DFT results

At the r2SCAN+rVV10 level, hexagonal cadmium(II) selenide [P6₃mc] shows a calculated band-gap energy of 1.03 eV. When CdSe (phase not stated) is measured, the band gap is 1.74 eV (bulk material).

According to r2SCAN+rVV10, AgGe3Te4 [Pm-3m] has a formation energy from the elements of -0.02 eV atom⁻¹.

At the r2SCAN level, monoclinic Cu₂GeO₃ [Cc] shows a net spin moment of 0.00 μB per atom.

According to r2SCAN+rVV10, monoclinic lithium copper selenide (LiCuSe₂) [P2₁/c] has a V/N of 20.6 Å^3/atom.

According to r2SCAN+U+rVV10, rhombohedral BaNi₂As₂O₈ [R-3] has a V/N of 12.6 Å^3/atom. Experimentally, it has a volume of 12.82 Å³/atom (diffraction).

At the r2SCAN level, the perovskite TcCaO₃ (001) surface shows a surface energy of 1.61 J/m^2.

According to an optimally tuned hybrid (PBE-based), monoclinic ZnCu₂SiSe₂S₂ [C2] has a tuned short-range exact-exchange admixture of 26.6 % and a Wannier function spread (tuning orbital) of 0.78 Å².

At the r2SCAN level, the point defect Iᵢ in rhombohedral titanium gallium carbide (Ti₆GaC) [R-3] (remark: with the framework broken) shows a binding energy of a single interstitial I atom of -2.85 eV.